Compound & Space group & Case & Method & Remark & Result & experiment \\
\hline
fluorite-type NbH2 & Fm-3m & +2.4% uniaxial strain along [001], other dimensions held & DFT (PBEsol) & - & density of states within about 0.2 eV of the Fermi level 0.335 states/eV per atom; mean Fermi velocity 5.378 10⁵ m/s; Drude plasma energy (mean over directions) 5.909 eV; Drude plasma energy (in the basal plane) 5.793 eV; Drude plasma energy (along c) 6.135 eV; resistivity times mean free path, ρλ (mean over directions) 8.215 10⁻¹⁶ Ω m² & - \\
NaTl-type LiAl & - & uniaxially strained by -2% along [110] & PET-OMat-S (machine-learned potential) & - & volume 16 Å³/atom & - \\
orthorhombic SiGe & Pmma, #51 & (001) plane strained biaxially by -0.5% & DFT (PBEsol) & doubtful: the gap is so narrow that the bands may be inverted & hole mass (harmonic mean over directions) 0.139 m_e & - \\
rhombohedral K4ZnAsP & R3m, #160 & - & PBE+D3 & - & theoretical band gap 0.9 eV & - \\
Ca3NSb & Pm-3m & -0.8% uniaxial strain along [001] & DFT-LDA & - & volume 21 Å³/atom & unstrained Ca3NSb (Pm-3m): volume = 22.87 Å³/atom (diffraction) \\
cubic LaZn & Pm-3m, #221 & same cell size and shape as YZn & r2SCAN meta-GGA & - & theoretical band gap 0.0 eV & unstrained LaZn (B2, Pm-3m): band gap = 0 eV (a metal, no gap) \\
zinc-blende BN & - & - & TPSS & - & volume 6 Å³/atom & volume = 5.91 Å³/atom (diffraction) \\
HfZr2N3 & P-3m1 & - & DFT (PBEsol) & doubtful & Drude plasma energy (in the basal plane) 8.291 eV & - \\
CuPt-ordered InGaP2 & R3m & - & PBEsol on HSE06 bands+SOC & - & electron mobility at 300 K (mean over directions) 2187 cm²/(V s); electron mobility at 300 K (in the basal plane) 2395 cm²/(V s); electron mobility at 300 K (along c) 1771 cm²/(V s); hole mobility at 300 K (mean over directions) 219.8 cm²/(V s); hole mobility at 300 K (in the basal plane) 283.4 cm²/(V s); hole mobility at 300 K (along c) 92.65 cm²/(V s) & Ga0.5In0.5P (alloy, F-43m): electron mobility = 3000 cm²/(V s) (2e+15 carriers per cm³, 300 K, n-type, undoped), hole mobility = 40 cm²/(V s) (1e+18 carriers per cm³, 300 K, p-type, Zn-doped) \\
C15 CaNi2 & Fd-3m, #227 & - & DFT (PBE) & - & volume 16 Å³/atom & - \\
chalcopyrite CuAlTe2 & - & - & DFT (PBEsol) & without LO-TO splitting & top optical phonon 315 cm-1 & - \\
tetragonal Zn2SeTe & P-4m2, #115 & uniaxially strained by +3% along [001] & DFT (PBEsol) & - & lowest optical phonon at the zone centre (negative if imaginary) 61.61 cm⁻¹; mean lattice thermal conductivity at 300 K 11.78 W/(m K); lattice thermal conductivity across the c axis at 300 K 11.86 W/(m K); lattice thermal conductivity along the c axis at 300 K 11.61 W/(m K); mean lattice thermal conductivity at 300 K with a single isotope of each element 12.23 W/(m K) & - \\
rock-salt PbSe & Fm-3m & +1.5% biaxial strain in the (001) plane & WC & - & energy relative to the unstrained cell 5.353 meV/atom; mean in-plane stress, positive in tension 2.038 GPa & - \\
cubic CsAu & Pm-3m, #221 & uniaxially strained by -1.2% along [001] & DFT (PBEsol) & - & hole mass (harmonic mean over directions) 0.135 m_e; energy relative to the unstrained cell 0.249 meV/atom; uniaxial stress, positive in tension -0.172 GPa & - \\
rhombohedral ScGaPAs & R3m, #160 & same cell size and shape as InGaPAs & DFT (PBEsol) & - & shear modulus (Hill average) 7.77 GPa; Young's modulus (Hill average) 22.46 GPa; elastic constant C11 93.06 GPa; elastic constant C12 49.37 GPa; elastic constant C13 53.65 GPa & - \\
AuIn2 & Fm-3m & +0.8% biaxial strain in the (001) plane & DFT (PBEsol) & - & phonon-limited resistivity at 300 K 8 μΩ cm & unstrained AuIn2 (Fm-3m): resistivity = 6.3 μΩ cm (273 K) \\
cubic RbI & Pm-3m, #221 & same cell size and shape as CsI & HSE06@PBE & - & theoretical smallest direct gap 4.239 eV & unstrained RbI (Fm-3m): band gap = 6.24 eV (from Wannier series limit, n=1 and 2 lines, optical exciton series) \\
tetragonal IrRhNiAl3 & P4mm, #99 & - & DFT (PBEsol) & - & bulk modulus 209 GPa & - \\
2H-SiC & - & uniaxially strained by +2.4% along [0001] & revPBE & - & energy relative to the unstrained cell 9.404 meV/atom; uniaxial stress, positive in tension 11.65 GPa & - \\
hexagonal LiI & P63mc, #186 & - & HSE06 hybrid DFT & - & theoretical band gap 5.5 eV & LiI (P63mc): optical gap = 6.12 eV (film, exciton spectrum) \\
tetragonal GeSiO4 & I-4, #82 & - & PET-OMAD-S (machine-learned potential) & - & shear modulus (Hill average) 27.36 GPa; Young's modulus (Hill average) 60.93 GPa; elastic constant C11 68.73 GPa; elastic constant C12 -16.78 GPa; elastic constant C13 19.70 GPa; elastic constant C33 63.53 GPa & - \\
cubic Mg2Si & Fm-3m, #225 & - & DFT (PBEsol) & - & shear modulus (Hill average) 46.30 GPa; Young's modulus (Hill average) 109.1 GPa; elastic constant C11 119.2 GPa; elastic constant C12 25.27 GPa; elastic constant C44 45.87 GPa; Poisson's ratio (Hill average) 0.178 & shear modulus = 47.6 GPa (single crystal, isotropic average of measured single-crystal elastic constants), Young's modulus = 120 GPa (antifluorite), C11 = 121 GPa (300 K), C12 = 22 GPa, C44 = 46.4 GPa (sound velocities), Poisson's ratio = 0.18 \\
4H hexagonal Ag & - & - & DFT (PBEsol) & - & lattice constant a 2.873 Å; lattice constant c 9.339 Å; density 10.73 g/cm³; mean distance to the nearest neighbour 2.864 Å; shortest distance from Ag to its first shell of neighbours 2.864 Å; longest distance from Ag to its first shell of neighbours 2.873 Å & a = 2.886, c = 10 Å (diffraction); Ag (cubic close-packed, Fm-3m): density = 10.5 g/cm³ \\
hafnon (HfSiO4) & - & - & DFT (PBEsol) & - & lowest optical phonon at the zone centre (negative if imaginary) 135.6 cm⁻¹; mean lattice thermal conductivity at 300 K 19.08 W/(m K); lattice thermal conductivity across the c axis at 300 K 18.47 W/(m K); lattice thermal conductivity along the c axis at 300 K 20.30 W/(m K); mean lattice thermal conductivity at 300 K with a single isotope of each element 19.20 W/(m K) & thermal conductivity = 11 W/(m K) (polycrystal, 295 K), thermal conductivity = 13.3 W/(m K) (polycrystal, 97.6% dense, 303 K, laser flash and hot disk) \\